Calculated properties

According to MACE-MPA-0 (machine-learned potential), Ti2Si3C5 in I-4m2, tetragonal has a min. optical phonon freq. at Γ (imag. as negative) of 107.3 cm^-1.

At the DFT (PBEsol) level, TiZrSi3 in Cmmm, orthorhombic shows a computed E_gap of 0.00 eV.

According to HSE06 hybrid DFT, MgSrS2O8 in R-3, rhombohedral has an average electron effective mass of 0.48 mₑ.

At the DFT (PBEsol) level, K2ZrF6 in P-62m shows a volume per atom of 13.7 Å3/atom. Experiment gives K2ZrF6 (Cmcm) a volume of 14.46 Å³/atom (diffraction).

According to HSE06 hybrid DFT, Ru4TiGe3 in Pmmm, orthorhombic has an electronic DOS in a window of about ±0.2 eV centered on the Fermi energy of 0.147 states/eV per atom.

At the SevenNet-0 (machine-learned potential) level, CoRu8 in I4/mmm shows a volume per atom of 13.7 Å3/atom.

According to DFT-LDA, SnC2N2Se2 in P-1 has a harmonic mean of the directional hole effective masses of 0.651 mₑ.

According to HSE06+D3, C6H11NO2 in Pna21, orthorhombic (external pressure of 8 GPa) has an average electron effective mass of 1.73 mₑ.